1. Hf2ZrTiS8 (P2/m): PET-OMat-S+D3(BJ) (machine-learned potential) (remark: without LO-TO splitting) ω_max(Γ) 344 1/cm
2. W4Se3Te5 (P3m1), -0.8% biaxial strain in the (0001) plane: HSE06@PBE calculated lowest direct bandgap 1.549 eV
3. SnGe5N8 (R-3m): HSE06@PBE calculated bandgap energy 2.55 eV
4. B2 GaCo: DFT-PBE (remark: without LO-TO splitting) ω_max(Γ) 229 1/cm
5. Sc3AlN4 (Pm), +1% uniaxial strain along [100]: DFT-PBE CBM effective mass 0.65 m_0
6. Ba2FeTaO6 (barium iron tantalate) (P4/mmm): SCAN (remark: not the ground state) magnetic moment 0.47 Bohr magnetons per atom
7. CrTiZrN3 (P3m1): MACE-MPA-0 (machine-learned potential) (remark: without LO-TO splitting) ω_max(Γ) 483 1/cm
8. h-tungsten trioxide (P6/mmm), -1.6% uniaxial strain along [0001]: PET-OMAD-S (machine-learned potential) volume 14.8 Å³/atom; vs measured: unstrained WO3 (P6/mmm): volume = 14.99 Å³/atom (diffraction)
9. NiFe (C2/m), +1.6% uniaxial strain along [001]: DFT-PBEsol calculated bandgap energy 0.00 eV
10. BiSb3Se4Te2 (Pm), +3% biaxial strain in the (001) plane, other dimensions held: optB88-vdW calculated lowest direct bandgap 0.305 eV
11. In3Al5As8 (P3m1): DFT-PBEsol calculated bandgap energy 0.56 eV
12. antifluorite magnesium plumbide, -1.5% uniaxial strain along [001]: PET-OMat-S (machine-learned potential) E_strained − E_unstrained 0.848 meV atom⁻¹, σ (uniaxial, tension positive) -0.664 GPa
13. Sr2PbHfO6 (Fm-3m): DFT (LDA) CBM effective mass 0.33 m_0
14. PdAu (R-3m): EAM (force field) volume 15.8 Å³/atom
15. HfTi3O8 (C2/m), +0.75% uniaxial strain along [001]: GFN1-xTB (tight binding) (remark: doubtful) CBM effective mass 1.31 m_0
16. LuBiSc2O6 (P4/mmm): DFT-PBE CBM effective mass 0.30 m_0
17. cubic aluminum phosphide: DFT-r2SCAN density 2.349 g/cm³, average nearest-neighbor distance ⟨dNN⟩ 2.370 angstrom, lattice parameter a 5.472 angstrom, average of the 4 shortest interatomic distances from the P site 2.370 angstrom; vs measured: density = 2.42 g/cm³ (zincblende, 298 K), a = 5.45 Å (300 K)
18. WO2 (tungsten dioxide) (P63/mmc): r2SCAN+rVV10 c33 63.06 GPa, c44 13.96 GPa, Poisson's ratio νH in the Hill approximation 0.260
19. TaW2CN2 (P3m1): PET-OMat-S (machine-learned potential) (remark: without LO-TO splitting) ω_max(Γ) 701 1/cm
20. SnSi2O6 (C2): PBE+SOC CBM effective mass 0.61 m_0
21. WSSe, two-dimensional structure, +3.2% biaxial strain in its plane: LAK CBM effective mass 0.30 m_0
22. LaZn (Pm-3m): DFT-r2SCAN ΔHf -0.33 eV atom⁻¹; vs measured: formation enthalpy = -60 kJ/mol, or -0.311 eV per atom (give or take 0.053, at 298 K, by solution calorimetry in tin)
23. NaCl-type zirconium monoarsenide, +1.5% biaxial strain in the (001) plane, other dimensions held: DFT-PBE electronic DOS in a window of about ±0.2 eV centered on the Fermi energy 0.540 states/eV per atom, mean Fermi speed 6.914 10⁵ m/s, average of the two in-plane principal stresses (tension taken as positive) 4.321 GPa
24. PdHfO3 (R-3), +3% uniaxial strain along [0001]: DFT-PBE electronic DOS in a window of about ±0.2 eV centered on the Fermi energy 1.060 states/eV per atom, E_strained − E_unstrained 4.118 meV atom⁻¹, σ (uniaxial, tension positive) 3.542 GPa
25. alpha-quartz silica, at 16 GPa: HSEsol calculated lowest direct bandgap 8.598 eV; vs measured: SiO2 (P42/mnm) at ambient pressure: optical gap = 8.75 eV (single crystal, 290 K, optical absorption threshold)
26. Ga2HfZrP4F2 (Imm2), at 4 GPa: PBE0 calculated lowest direct bandgap 1.006 eV
27. HfTiGe2 (Pmma), +1.5% biaxial strain in the (001) plane: DFT-PBE distance from Hf to its farthest first-shell neighbor 2.743 angstrom, perpendicular strain ε⊥ along the (001) normal -1.763 %
28. Hf2CSi (Pmmn), at 12 GPa: DFT-r2SCAN lattice parameter a 3.203 angstrom, unit-cell edge length b 4.976 angstrom, c 7.352 angstrom, density 11.26 g/cm³, average nearest-neighbor distance ⟨dNN⟩ 2.305 angstrom, shortest Hf nearest-neighbour distance 2.230 angstrom
29. K2Na2OI2 (I4/mmm): HSE06@PBE calculated lowest direct bandgap 2.985 eV
30. SnSi2CGe2 (Imm2), -2.4% biaxial strain in the (010) plane: DFT-PBE electronic DOS in a window of about ±0.2 eV centered on the Fermi energy 0.021 states/eV per atom, E_strained − E_unstrained 13.87 meV atom⁻¹, average of the two in-plane principal stresses (tension taken as positive) -4.794 GPa
31. AlB6As7 (Fmm2): GFN1-xTB (tight binding) calculated bandgap energy 0.00 eV
32. HfMoN2 (P-3m1): DFT-PBE (remark: doubtful) electronic DOS in a window of about ±0.2 eV centered on the Fermi energy 0.279 states/eV per atom